| compound | symmetry | case | method | remark | result | experimental value |
|---|---|---|---|---|---|---|
| tetragonal ScYN₂(110) | P4/mmm | film thickness 14.1 Å | PET-OMat-S (machine-learned potential) | - | surface energy 0.92 J/m² | - |
| W2MoNbS8 | P-6m2 | Sb substituting for W, 1 in 6 | DFT-PBE | doubtful: it includes the strain energy of another functional's geometry | substitution energy 5.25 eV | - |
| Y2ScAlO6 | - | (11-20) film, about 8 Å thick, with S for the outermost O | WC | - | theoretical smallest direct gap 3.089 eV | - |
| orthorhombic ZrTi₂N₃(010) | Immm | film thickness 8.8 Å | DFT-PBE | - | work function 2.60 eV | - |
| rhombohedral InAlPSb(112̄0) | R3m | film thickness 4.3 Å | DFT-r2SCAN | - | mean distance to the nearest neighbour 2.434 Å; distance between the film's outermost nuclei 2.897 Å; shortest distance between two atoms 2.314 Å | - |
| NiSi2 | Fm-3m | - | DFT-r2SCAN | - | density of states within about 0.2 eV of the Fermi level 0.276 states/eV per atom; mean Fermi velocity 6.963 10⁵ m/s | - |
| Sn₂GeSSe₅ | - | Sn-site Sb (SbSn) (next to 2 S and 4 Se) in a sheet, sublattice concentration 1/6 | r²SCAN+rVV10 | doubtful: it includes the strain energy of another functional's geometry | substitution energy 0.91 eV | - |
| AlAs | - | (110) surface slab, t ≈ 12 Å, outermost As atoms replaced with P | DFT-PBE | - | ionization potential 5.31 eV | - |
| triclinic AlGa₂As₂Sb | P1 | - | DFT-PBE | - | volume 25.8 Å³ per atom | - |
| monoclinic KAgSb₂S₄(100) | C2 | film thickness 6.8 Å | PBE+D3 | doubtful: it includes the strain energy of another functional's geometry | surface energy 0.22 J/m² | - |
| Hf₃ZrSn₄S₈Se₈ | - | free-standing 2D crystal | PET-MAD-S 1.6 (machine-learned potential) | - | energy of mixing from HfSnS2Se2 and ZrSnS2Se2 as such sheets -0.422 meV/atom | - |
| L12 MnNi₃ | - | - | PET-OMat-S (machine-learned potential) | - | volume 11.2 Å³ per atom | volume = 11.60 Å³/atom (diffraction) |
| tetragonal La₃YO₄I₄ | I4mm | - | PBE+D3(BJ) | - | volume 25.2 Å³ per atom | - |
| hexagonal NbP | P6̄m2 | - | DFT-PBE | - | volume 16.0 Å³ per atom | - |
| chalcopyrite CuGaSe₂(110) | I4̄2d | film thickness 4.0 Å | HSE06+D3(BJ) | - | theoretical smallest direct gap 2.783 eV | bulk CuGaSe2 (I-42d): band gap = 1.68 eV (bulk) |
| rock salt ZrN | Fm3̄m | - | optB88-vdW | - | density of states within about 0.2 eV of the Fermi level 0.328 states/eV per atom; mean Fermi velocity 10.29 10⁵ m/s | - |